PrBi2O4Br (P4/mmm): theory against experiment

Lattice constant a: measured: 3.938 Å (diffraction) | calculated: DFT (PBEsol) 3.934 Å
Lattice constant c: measured: 9.231 Å (diffraction) | calculated: DFT (PBEsol) 8.996 Å
Volume: measured: 17.89 Å³/atom (diffraction) | calculated: hybrid DFT (HSE06) 18.3 Å³/atom; r²SCAN+rVV10 18.01 Å³/atom; DFT (r2SCAN) 18.37 Å³/atom; MACE-MPA-0 (machine-learned potential) 18.73 Å³/atom; DFT (PBEsol) 17.44 Å³/atom